- Al3Co3NbTa [No. 99], -1% (001) biaxial strain: MACE-MPA-0 (machine-learned potential) volume 13.9 Å³ per atom
- Ag3BiSe4 [Pc]: DFT-PBEsol volume 27.1 Å³ per atom
- TaAg3 [Fm-3m]: PET-OMAD-S (machine-learned potential) volume 16.6 Å³ per atom
- BrLiO2 [No. 63]: MACE-MPA-0+D3(BJ) (machine-learned potential) volume 14.6 Å³ per atom
- Pb2ZrSnO6 [Pmm2], -1% biaxial strain in the (001) plane: SevenNet-l3i5+D3(BJ) (machine-learned potential) volume 14.3 Å³ per atom
- C16H4Cl4N4 [No. 2], at 1 gigapascals: r2SCAN+D3(BJ) volume 11.7 Å³ per atom; vs measured: C16H4Cl4N4 (P-1) at ambient pressure: volume = 12.89 Å³/atom (296 K, diffraction)
- Cd5NiO6 [P31m]: SevenNet-l3i5 (machine-learned potential) volume 16.3 Å³ per atom
- AlOSc3 [No. 221]: mBEEF volume 17.0 Å³ per atom
- Ag4IrNiAl6 [P4mm]: DFT-r2SCAN volume 15.1 Å³ per atom
- In3O2Sr7 [No. 65], uniaxial strain ε = +1% along [100]: DFT-PBEsol volume 27.9 Å³ per atom
- B5InN3P3 [No. 8]: PET-OMAD-S (machine-learned potential) volume 11.2 Å³ per atom
- Al4P3Bi [I-42m]: DFT-PBEsol volume 22.8 Å³ per atom
- Sb3TeY4 [No. 25]: DFT-PBEsol volume 29.4 Å³ per atom
- AuF6Ni [No. 147]: DFT-r2SCAN volume 12.6 Å³ per atom
- P [No. 136]: MACE-MPA-0+D3(BJ) (machine-learned potential) (remark: doubtful: it relaxed to a cell whose proportions differ from the given one's by over 8%) volume 16.2 Å³ per atom; vs measured: P (Cmce): volume = 19.03 Å³/atom (293 K, diffraction)
- HgMgSe4Sn2 [No. 74], ordering with Imma symmetry, 46% of pairs unlike: DFT-r2SCAN volume 24.8 Å³ per atom
- AlMn [No. 221]: DFT (LDA) volume 12.0 Å³ per atom
- Au2Ga [No. 225]: SCAN volume 18.2 Å³ per atom; vs measured: Au2Ga (Cmc21): volume = 16.81 Å³/atom (diffraction)
- tetradymite-type Bi2SeTe2 [R-3m]: rVV10 volume 34.0 Å³ per atom
- C10H2Cl2O2S2 [No. 15]: HSE06+D3 volume 14.7 Å³ per atom
- C4TaTi2V3 [No. 164], at 8 gigapascals: MACE-MPA-0 (machine-learned potential) volume 11.3 Å³ per atom
- C4H10N2O4 [No. 19], at 8 gigapascals: r2SCAN+rVV10 volume 6.4 Å³ per atom; vs measured: C4H10N2O4 (P212121) at ambient pressure: volume = 8.11 Å³/atom (diffraction)
- CsCl-type MgO, at 4 gigapascals: AFQMC volume 8.9 Å³ per atom; vs measured: MgO (Fm-3m) at ambient pressure: volume = 9.44 Å³/atom (diffraction)
- AgCu7 [No. 225]: DFT-PBEsol volume 12.0 Å³ per atom
- Hg2Pb2S3Te [No. 160]: PET-MAD-S 1.6 (machine-learned potential) volume 32.7 Å³ per atom
- In2SSn [No. 122], +3% (001) biaxial strain: WC volume 31.8 Å³ per atom
- HfSn3O8 [P2], at 6 GPa: PET-OMat-S (machine-learned potential) volume 12.0 Å³ per atom
- NiSn2U [No. 129]: PET-OMat-S (machine-learned potential) (remark: not the ground state) volume 21.6 Å³ per atom
- HfVSn2S8 [P3m1], spins alternating (10-10) planes: rVV10 volume 22.1 Å³ per atom
- C7H4BrNO [No. 4], at 1 gigapascals: PET-MAD-S 1.6+D3(BJ) (machine-learned potential) volume 10.7 Å³ per atom; vs measured: C7H4BrNO (P21) at ambient pressure: volume = 11.71 Å³/atom (100 K, diffraction)
- Cd2HgSe4Zn [No. 38]: Stillinger-Weber (force field) volume 26.5 Å³ per atom
- CNNa [No. 9], at 0.5 gigapascals: DFT-PBEsol volume 15.8 Å³ per atom